Computed values

With PW91, we obtain for cuprite (Cu2O) ((111) in-plane biaxial strain of +2.4%) a minimum optical phonon frequency ω_min at the Γ point (imaginary modes negative) of 68.08 cm^-1.

Calculations on ZnHg2Te3 [Imm2] with DFT (LDA) (remark: doubtful: it includes the strain energy of another functional's geometry) yield a ΔEf of -0.18 eV per atom.

With GFN1-xTB (tight binding), we obtain for α-GaN ((11-20) in-plane biaxial strain of +3.6%) an average volume per atom of 13.6 Å^3/atom. In the lab, unstrained GaN (P63mc) shows a volume of 11.52 Å³/atom (diffraction).

Calculations on Ge3HfO8 [P2/m] with GW (G0W0@PBE) yield a computed energy gap of 3.44 eV.

Calculations on GeSi2O6 [C222] with PBE0@PBE yield a computed minimum direct band gap of 7.392 eV.

Calculations on SnSSe [R3m] (under uniaxial strain of +1.6% in the [1-100] direction) with SevenNet-0 (machine-learned potential) yield a strain energy Es of 0.775 meV/atom and a uniaxial stress (tension positive) of 0.582 GPa.

With PET-OMat-S+D3(BJ) (machine-learned potential), we obtain for AlB3As4 [Imm2] an average volume per atom of 19.9 Å^3/atom.

With DFT-r2SCAN, we obtain for In5GaAl2As6Sb2 [Pm] a density ρ of 5.179 g/cc, a ⟨dNN⟩ of 2.580 Å, a unit-cell edge length a of 7.411 Å, a b lattice parameter of 4.281 Å, a c of 14.27 Å and an interaxial angle β in the conventional cell of 99.97 °.

Calculations on cubic Ag2O with DFT-PBEsol (remark: without LO-TO splitting) yield a highest-frequency Γ mode without LO–TO splitting of 562 cm^-1. As measured, Ag2O (Pn-3m) has a highest zone-centre phonon of 540 cm⁻¹ (powder, 300 K, far-infrared absorption).

Calculations on BiNaS2 [R-3m] (under uniaxial strain of +1% in the [11-20] direction) with HSE03 yield a computed energy gap of 1.91 eV. In the lab, BiNaS2 (alloy, Fm-3m) shows a band gap of 1.4 eV (nanostructure, optical absorption).

With DFT-PBE, we obtain for Sn2SSe [P4/mmm] (under uniaxial strain of +0.8% in the [100] direction) (remark: without LO-TO splitting) a highest-frequency Γ mode without LO–TO splitting of 92 cm^-1.

Calculations on PbCrO4 [Cmmm] with DFT-PBEsol yield a DOS near EF (about ±0.2 eV) of 0.421 states/eV per atom, a spin polarization near EF of 96.53 % and a maximum site-projected spin moment of 1.990 μ_B.

With DFT-r2SCAN, we obtain for Al3P2As [P3m1] a minimum optical phonon frequency ω_min at the Γ point (imaginary modes negative) of 83.88 cm^-1 and an average ε∞ of 7.602.

With DFT (LDA), we obtain for rock-salt CdO (remark: doubtful) a DOS near EF (about ±0.4 eV) of 0.050 states/eV per atom.

Calculations on wurtzite AlN [P6_3mc] with r²SCAN+D3(BJ) (remark: without LO-TO splitting) yield a highest-frequency Γ mode without LO–TO splitting of 747 cm^-1. Experiment gives AlN (F-43m) a highest zone-centre phonon of 646 cm⁻¹ (film, infrared spectroscopic ellipsometry).

With DFT-PBEsol, we obtain for CsLiSnN2 [P-4m2] an average volume per atom of 19.0 Å^3/atom.